Calculated properties

Ta₃NbO₈ in No. 10 / DFT (PBE) / volume: 12.0 Å³ per atom
GeSi₃O₈ in No. 81 / r2SCAN meta-GGA / volume: 15.1 Å³ per atom
K₂Hg₂BiSb in No. 187, under 1 GPa pressure / PBE+D3 (remark: doubtful: it relaxed to a cell whose proportions differ from the given one's by over 8%) / volume: 31.6 Å³ per atom
CsYMg8 in C2/m / PET-OMat-S (machine-learned potential) / volume: 30.0 Å³ per atom
Zn₂STe in No. 156, uniaxial strain ∥ [11̄00]: -1.5% / DFT (PBEsol) / volume: 23.2 Å³ per atom
Li3N in P6/mmm, -1% biaxial strain in the (0001) plane / DFT (PBE) / volume: 10.8 Å³ per atom [experiment: unstrained Li3N (P6/mmm): volume = 11.36 Å³/atom (diffraction)]
Mo in No. 194 / MS2 / volume: 15.9 Å³ per atom [experiment: Mo (Im-3m): volume = 15.59 Å³/atom (diffraction)]
In₂AlAsSb₂ in No. 156, biaxially strained by +2% in the (0001) plane / r2SCAN meta-GGA / volume: 31.9 Å³ per atom
Y₆ScGaN₈ in No. 166 / DFT (PBEsol) / volume: 13.3 Å³ per atom
Sr₂MnFeO₆ in No. 123, biaxially strained by +0.75% in the (001) plane / DFT (PBEsol) / volume: 11.0 Å³ per atom
CsNaLi₂Cl₆ in No. 123, under 4.5 GPa pressure / vdW-DF2 / volume: 22.4 Å³ per atom
WGeSi in No. 107 / SevenNet-l3i5 (machine-learned potential) / volume: 14.5 Å³ per atom
Al₅NP₂As₂ in No. 160 / DFT (PBE) / volume: 19.7 Å³ per atom
La₂LuAlO₆ in No. 12, uniaxial strain ∥ [001]: +1.6% / DFT-LDA / volume: 12.3 Å³ per atom
Pb2NbTiO6 in P4/mmm / MACE-MPA-0 (machine-learned potential) / volume: 13.3 Å³ per atom
Pt3Bi2 in P-3m1 / DFT (PBEsol) / volume: 22.5 Å³ per atom